DFT results

Compound & Symmetry & Case & Method & Remark & Result & measured \\
\hline
B4 MgS & - & biaxial ε∥ = -1.6%, (0001) plane & GW (G0W0 from PBE) & - & calculated minimum direct band gap 5.255 eV & - \\
orthorhombic GaIn3P2As2 & Amm2, No. 38 & at p = 2 GPa & DFT-PBEsol & - & atomic volume 24.6 Å³/atom & - \\
orthorhombic SnSi3Ge4 & Amm2, No. 38 & biaxial ε∥ = -2%, (010) plane & PET-OMAD-S (machine-learned potential) & - & E_strain 7.358 meV/atom; average in-plane stress (tensile positive) -2.597 GPa & - \\
Co3GeSi2 & Cmmm & -1% biaxial strain in the (010) plane & DFT-PBEsol & - & unit cell dimension a 3.946 angstrom; lattice parameter b 12.20 angstrom; lattice constant c 2.733 angstrom; density ρ 7.715 g/cc; average nearest-neighbor distance ⟨dNN⟩ 2.380 angstrom; minimum first-shell coordination distance d_min of Si 2.370 angstrom & - \\
tetragonal CuBr (copper bromide) & P4/nmm, No. 129 & fixed CuI cell & PBE+D3(BJ) & without LO-TO splitting & highest phonon wavenumber at q = 0 (without LO–TO splitting) 146 cm⁻¹ & unstrained CuBr (F-43m): highest zone-centre phonon = 135 cm⁻¹ (77 K, inelastic neutron scattering) \\
triclinic Co6VPO12 & P1, No. 1 & - & PBE+U & - & unit cell dimension a 6.595 angstrom; lattice parameter b 6.605 angstrom; lattice constant c 6.618 angstrom & - \\
orthorhombic VZrTi2Si8 (vanadium zirconium titanium silicide) & Amm2, No. 38 & - & DFT-PBEsol & - & density of states within about 0.4 eV of the Fermi energy 0.381 states/eV per atom & - \\
tetragonal SrTiO3 (strontium titanium oxide) & P4mm, No. 99 & at p = 15 GPa & DFT-PBEsol & doubtful & low-frequency dielectric constant 134.0 & SrTiO3 (perovskite, Pm-3m) at ambient pressure: static permittivity = 300 (298 K) \\
NbI4 & P4/mcc & - & DFT-PBE & - & highest Gamma-point phonon wavenumber of the calculated cell 193.7 cm⁻¹ & - \\
orthorhombic CrNbTe4 (chromium niobium telluride) & Cmmm, No. 65 & - & DFT-PBEsol & - & density ρ 6.804 g/cc; average nearest-neighbor distance ⟨dNN⟩ 2.648 angstrom; unit cell dimension a 9.139 angstrom; lattice parameter b 9.281 angstrom; avg. NN distance at the Te site (3 neighbors) 2.686 angstrom & - \\
vacancy-ordered double perovskite Cs2TeCl6 & Fm-3m, No. 225 & at p = 3 GPa & MACE-MPA-0 (machine-learned potential) & - & atomic volume 29.2 Å³/atom & Cs2TeCl6 (Fm-3m) at ambient pressure: volume = 31.69 Å³/atom (diffraction) \\
tetragonal SnGeO2 & P4/nmm, No. 129 & biaxial ε∥ = -1.5%, (001) plane & rev-vdW-DF2 & - & E_strain 4.946 meV/atom; average in-plane stress (tensile positive) -3.162 GPa & - \\
hexagonal TiO2 (titanium oxide) & P6222, No. 180 & - & MACE-MPA-0 (machine-learned potential) & - & atomic volume 20.2 Å³/atom & TiO2 (P42/mnm): volume = 10.39 Å³/atom (diffraction) \\
rhombohedral LiSr3NbO6 (lithium strontium niobium oxide) & R-3c, No. 167 & - & revPBE & - & atomic volume 14.8 Å³/atom & - \\
orthorhombic LiTaO3 (lithium tantalum oxide) & Pnma, No. 62 & - & DFT-PBE & - & formation energy per atom -2.62 eV/atom & LiTaO3 (hexagonal, R3c): formation enthalpy = -1419.2 kJ/mol (298 K) \\
orthorhombic RbNbSe3 (rubidium niobium selenide) & Amm2, No. 38 & - & DFT-PBEsol & - & calculated bandgap 0.00 eV & - \\
α-GeTe & - & uniaxial strain ε = +1% along [11-20] & PBE0@PBE & - & calculated bandgap 1.10 eV & unstrained GeTe (R3m): optical gap = 0.8 eV (crystalline, approximate absorption edge, probably Burstein-shifted above the true gap) \\
monoclinic WMoS4 (tungsten molybdenum sulfide) & Cc, No. 9 & - & PBE0@PBE & - & calculated minimum direct band gap 2.354 eV & Mo0.5W0.5S2 (alloy, P63/mmc): smallest direct gap = 1.86 eV (300 K, A exciton transition energy, exciton binding not added) \\
tetragonal CsVO2 (cesium vanadium oxide) & P4/mmm, No. 123 & - & DFT-PBEsol & not the ground state & net magnetization 0.65 μB per atom & - \\
cubic ScVMnOs intermetallic & F-43m, No. 216 & - & PBE+rVV10L & doubtful & density of states within about 0.2 eV of the Fermi energy 0.684 states/eV per atom; avg. Fermi velocity vF 3.642 10⁵ m/s; spin polarization around the Fermi energy -60.61 %; largest local magnetic moment (spin contribution) 1.405 μB & - \\
trigonal Mo3NbS7Se & P3m1, No. 156 & - & DFT (LDA) & doubtful: it includes the strain energy of another functional's geometry & formation energy per atom -1.08 eV/atom & - \\
monoclinic NbAlO4 & C2/m, No. 12 & biaxial ε∥ = +4.5%, (100) plane & DFT-PBE & - & atomic volume 12.7 Å³/atom & - \\
hexagonal diamond Si & - & biaxial ε∥ = +3%, (0001) plane & GW (G0W0 from LDA) & - & calculated minimum direct band gap 1.049 eV & unstrained Si (diamond, Fd-3m): smallest direct gap = 3.4 eV (approximate) \\
β-SiBr4 & - & uniaxial strain ε = +0.75% along [001] & rev-vdW-DF2 & - & electron effective mass 0.61 m_0 & - \\
2H-SiC & P63mc, No. 186 & - & DFT-PBE & without LO-TO splitting & highest phonon wavenumber at q = 0 (without LO–TO splitting) 815 cm⁻¹ & SiC (3C (zinc blende), F-43m): highest zone-centre phonon = 797.5 cm⁻¹ (292 K, FTIR reflectance) \\
Ruddlesden-Popper Zr2Ba3S7 & I4/mmm, No. 139 & biaxial ε∥ = -2.4%, (001) plane & PET-MAD-S 1.6 (machine-learned potential) & - & E_strain 14.50 meV/atom; average in-plane stress (tensile positive) -3.793 GPa & - \\
trigonal HfTi2CN2 & P-3m1, No. 164 & fixed Ti2VCN2 cell & PW91 & - & density of states within about 0.2 eV of the Fermi energy 0.307 states/eV per atom & - \\
hexagonal Ba3Rh2MnO9 (barium rhodium manganese oxide) & P63/mmc, No. 194 & - & PBE+U & - & largest local magnetic moment (spin contribution) 4.290 μB & - \\
triclinic In4NPAs2 & P1, No. 1 & P1-ordered, unlike-pair fraction 58% & DFT-PBE & doubtful: it relaxed to a cell whose proportions differ from the given one's by over 8% & energy relative to the Cm ordering with 46% unlike pairs -9.130 meV/atom & - \\
BiInSe3 (bismuth indium selenide) & - & 2D sheet, uniaxially strained in-plane by +3.6%, normal to a shortest lattice vector, remaining dimensions unchanged & DFT-PBEsol & - & E_vac − E_VBM 5.73 eV & - \\
CoPt2Si6 & P-3m1 & - & PET-OMat-S (machine-learned potential) & - & formation energy per atom -0.44 eV/atom & - \\
tetragonal Zn2Mg6BN & P4/mmm, No. 123 & - & DFT-PBE & - & formation energy per atom -0.02 eV/atom & - \\